First-principles data

Mn2 O6 Ti1 Zr1 (R3), (0001) in-plane biaxial strain of +0.75% by SevenNet-0 (machine-learned potential) -> strain energy 1.175 meV/atom, average in-plane stress (σ_xx + σ_yy)/2 (tensile > 0) 2.070 GPa
Re1 S4 W1 (P-6m2) by rev-vdW-DF2 -> volume 18 Å3/atom
4H-SiC (P63mc), at 6 GPa by MACE-MPA-0 (machine-learned potential) -> volume 10 Å3/atom; vs expt.: SiC (R3m) at ambient pressure: volume = 10.33 Å³/atom (diffraction)
Mo1 S4 Sn1 (Cm), -0.8% [010] uniaxial strain by LDA -> theoretical electronic band gap 0.0 eV
Be1 Hg2 Se1 Te2 (I-4m2) by SevenNet-l3i5 (machine-learned potential) -> C44 20.37 GPa
Mo1 Te4 W1 (P-6m2) by GW (G0W0@PBE) -> theoretical electronic band gap 1.1 eV
Chevrel-phase BaMo6S8, (0001) in-plane biaxial strain of +1.6%, no out-of-plane cell relaxation by GGA-PBEsol -> strain energy 3.956 meV/atom, average in-plane stress (σ_xx + σ_yy)/2 (tensile > 0) 1.986 GPa
O6 Sn1 Sr2 Ti1 (Pmm2) by GGA-PBE -> formation energy from the elements -2.7 eV atom⁻¹